DFT results

According to DFT-HSE06, In6SbAs2P3(10-10) surface [No. 157] (6.5-Å-thick slab) has an ionization potential (IP) of 5.54 eV. At the DFT (LDA) level, substitutional Br on the Te site in a sheet of MoSTe (1 out of 12) shows a calculated widest gap in the density of states around E_F of 0.834 eV and a calculated E_gap (HOMO-LUMO) of 0.000 eV. According to DFT (LDA), ZrHfC2(110) surface [No. 123] (9.2-Å-thick slab) has a γ_surf of 2.06 J/m². At the r2SCAN+SOC level, Al substituting for In in In2SbAs [P-4m2] (1 in 16) (remark: doubtful: it includes the strain energy of another functional's geometry) shows a substitution energy E_sub of -0.16 eV. At the LAK level, a neutral Ta vacancy in TaTi3Si4 [Pmmm] (32-atom cell) shows a DOS near E_F (about ±0.4 eV) of 0.531 states/eV per atom. At the DFT-HSE06 level, Cl substituting for Se (next to 1 Sn and 2 Ti) in TiSn2S4Se2 [Cm] (25% Cl) (remark: doubtful) shows a cell spin magnetic moment of 0.000 μB and a largest local spin magnetic moment μ_spin of 0.000 μB. At the r2SCAN+rVV10 level, a neutral missing As atom in LuAsO4 [No. 141] (48-atom host supercell, chemical potentials taken from the elemental phases) (remark: doubtful: it includes the strain energy of another functional's geometry) shows a formation energy E_f of 9.81 eV. According to DFT (LDA), a neutral missing Pb atom (site 1 of 3) in Pb3GeSi3C5 [No. 156] (36-atom host supercell, chemical potentials taken from the elemental phases) (remark: doubtful: it includes the strain energy of another functional's geometry) has a formation energy E_f of 5.35 eV. According to DFT-PBE, ZrC(11-20) surface [No. 160] (4.9-Å-thick slab) has a γ_surf of 2.14 J/m². As measured, ZrC (Fm-3m) has a mean surface energy of 0.9 J/m². At the HSEsol level, a sheet of PtS2 [P-3m1] (3 layers) shows a calculated energy gap of 1.06 eV. Measurements on PtS2 (1T layered, P-3m1) find a band gap of 1.03 eV (few layers, film, 3.8 nm, 77 K, STS). According to optB88-vdW, hexagonal MoP(11-20) surface (8.1-Å-thick slab) has a work function Φ of 4.80 eV. According to MACE-MPA-0 (machine-learned potential), Ba2OI2 [Ibam] has a VRH shear modulus G of 10.28 GPa, a Hill-averaged Young's modulus of 26.89 GPa, a max. Γ phonon freq. (computed cell) of 376.1 1/cm, a VRH Poisson's ratio of 0.307, a polycrystalline P-wave velocity of 2.762 km/s and a transverse elastic wave velocity in the polycrystal of 1.456 km/s. According to DFT-PBE, SnPbSSe [No. 160] (remark: without LO-TO splitting) has a highest optical phonon frequency at Γ of 180 1/cm. According to DFT-PBE, TaHfSi2(11-20) surface [No. 166] (7.3-Å-thick slab) has a work function Φ of 4.52 eV. According to DFT-PBEsol, a neutral Ge vacancy (next to 4 Ge) in SnGe3 [P63mc] (32-atom cell) has an average outward movement of the atoms coordinating the defect site of -0.582 angstrom and a largest displacement of a host atom of 2.063 angstrom. At the r2SCAN+D3(BJ) level, the (010) surface of monoclinic NaOH [P21/m] (11.8 Å film) shows a conduction band minimum below the vacuum level of 1.11 eV.